ScAgHfS4 (Imma) by PET-OMAD-S (machine-learned potential) → cell volume per atom 21.1 Å3/atom
AlGaIn2Sb4 (P3m1) by PET-OMAD-S (machine-learned potential) → second-order elastic constant C44 19.43 GPa, VRH Poisson's ratio 0.287, empirical-model Hv 3.331 GPa, longitudinal acoustic velocity (polycrystalline average) 3.719 km s⁻¹, transverse sound velocity v_t of the polycrystalline aggregate 2.034 km s⁻¹, Debye characteristic temperature from elastic data 213.4 K
FeLuSi (Cmcm) by r2SCAN meta-GGA (remark: doubtful: it relaxed to a cell whose proportions differ from the given one's by over 8%) → VRH Poisson's ratio 0.252, longitudinal acoustic velocity (polycrystalline average) 4.509 km s⁻¹, transverse sound velocity v_t of the polycrystalline aggregate 2.598 km s⁻¹, Debye characteristic temperature from elastic data 336.7 K
Ti5Fe4Rh (P4/mmm) by DFT (PBEsol) → lowest Γ-point phonon frequency excluding acoustic modes (imaginary reported as negative) 65.31 cm^-1
CaAsO3 (R-3) by r2SCAN meta-GGA → cell volume per atom 11.5 Å3/atom
In6BAs7 (R3m) by PET-MAD-S 1.6 (machine-learned potential) → ΔE_f -0.18 eV per atom
Fe7TaZr (Cm) by DFT (PBEsol) → mean bond length between the Ta site and its 16 nearest neighbours 2.850 Å
NaNCO (Cmcm), fixed AgNCO cell by optB86b-vdW+U → calculated E_gap 4.77 eV
Ga10NiLa2 (I4/mmm) by DFT (PBE) → net magnetization 0.00 μ_B/atom
PbSn5S6 (C2/m) by TM → cell volume per atom 24.2 Å3/atom
Zn2Rh3Ba (P6/mmm) by DFT-LDA → ΔE_f -0.28 eV per atom
Cr5Ir (P4/mmm), at 2 GPa by r2SCAN meta-GGA (remark: doubtful) → net magnetization 0.42 μ_B/atom
strontium monoaluminate (P2_1), -1% isotropic strain within the (010) plane by revM11 → calculated E_gap 11.50 eV; vs measured: unstrained SrAl2O4 (P21): band gap 6.5 eV
CoFeRu4Sc6 (P4/mmm), uniaxial strain ε = +1% along [100] by PBEsol+SOC → net magnetization 0.12 μ_B/atom
C14H24N2NiO15P4 (C2/c), at 4 GPa by PBEsol+DMFT → largest persistent d-electron local moment in the paramagnet 1.841 μB, largest equal-time local magnetic moment of any d shell 1.887 μB
Co3Fe2Mn (C2/m) by MEAM (force field) → lowest Γ-point phonon frequency excluding acoustic modes (imaginary reported as negative) 85.13 cm^-1
CuAl8 (I4/mmm) by WC → cell volume per atom 15.6 Å3/atom
ZnNa2SiTe4 (I-4) by vdW-DF-C09 (remark: doubtful: it relaxed to a cell whose proportions differ from the given one's by over 8%) → ΔE_f -0.44 eV per atom
AlNi6Mg5 (Immm) by r²SCAN+rVV10 → ΔE_f -0.17 eV per atom
Zn2Pb4S3Se3 (C2/m) by HSE06 hybrid DFT → calculated minimum direct energy gap 0.869 eV
RhFeLa2Ge4 (Amm2), +0.75% isotropic strain within the (010) plane by r2SCAN meta-GGA (remark: doubtful: the average over energy may be far from the value at the Fermi level itself, and can even change the other way) → DOS near E_F (about ±0.2 eV) 0.415 states/eV per atom
ZrAg2MgSe4 (I-4), +1.2% isotropic strain within the (001) plane by DFT-LDA (remark: doubtful) → conduction-band effective mass 1.27 m0
Ti2Ag5 (I4/mmm) by WC (remark: doubtful: it includes the strain energy of another functional's geometry) → ΔE_f -0.04 eV per atom
ZrGeO4 (I41/a) by HSE06+BSE → exciton binding energy (lowest direct state) 0.502 eV, lowest dipole-allowed exciton energy 5.466 eV, refractive index n at 589 nm with electron-hole interaction 2.186
rock-salt terbium monotelluride, +2% isotropic strain within the (110) plane by HSE06 hybrid DFT → highest spin moment of any atom 5.993 μB
In4Ti2Ca (I4/mmm) by r2SCAN meta-GGA → K_0 75 GPa
Ca2SiTe4 (P2/m) by r2SCAN meta-GGA (remark: doubtful: it includes the strain energy of another functional's geometry) → energy difference ΔE with respect to the Cmmm ordered configuration 188.8 meV atom⁻¹
SbAl4PAs4 (R3m) by DFT-LDA → DOS near E_F (about ±0.2 eV) 0.308 states/eV per atom
HfY3O (Pm-3m) by DFT-LDA → DOS near E_F (about ±0.2 eV) 1.220 states/eV per atom, Hill shear modulus 46.26 GPa, Hill Young's modulus E_H 118.7 GPa, second-order elastic constant C11 130.1 GPa, second-order elastic constant C12 71.25 GPa, second-order elastic constant C44 62.67 GPa
Ni3Pt3Ti2 (Pmmm), uniaxial strain ε = -1% along [010] by r2SCAN meta-GGA → lattice parameter a 3.730 Å, lattice parameter b 3.758 Å, unit cell dimension c 7.587 Å, ρ 13.38 g cm⁻³, average distance from each atom to its closest neighbor 2.622 Å, shortest center-to-vertex distance in the Pt coordination polyhedron 2.608 Å
NbPbCaNaO6 (F-43m), fixed NaSrPbNbO6 cell by HSE06 hybrid DFT → conduction-band effective mass 0.30 m0
C16H4Cl4N4 (P-1), -0.5% biaxial strain in the (001) plane by r²SCAN+D3(BJ) → lattice parameter a 5.725 Å, lattice parameter b 6.095 Å, unit cell dimension c 10.47 Å, ρ 1.870 g cm⁻³, average distance from each atom to its closest neighbor 1.318 Å, shortest center-to-vertex distance in the N coordination polyhedron 1.293 Å